Simulation summary

Formula	Symmetry	System	experimental value	Theory	Result
perovskite potassium magnesium fluoride	Pm-3m	-	-	GGA-PBEsol	calculated energy band gap 7.12 eV
PbCl2-type calcium fluoride	-	-	CaF2 (Fm-3m): volume = 13.59 Å³/atom (diffraction)	GGA-PBE	cell volume per atom 12.9 A^3/atom
MoSeTe	P-6m2	ε_biax = -1% in the (0001) plane	-	DFT-LDA	strain energy per atom 2.719 meV/atom; average in-plane normal stress (+ tensile, − compressive) -2.054 GPa
KLiNb2O6	R32	-	-	GGA-PBE	harmonic average of the effective mass of holes over crystal directions 2.048 m0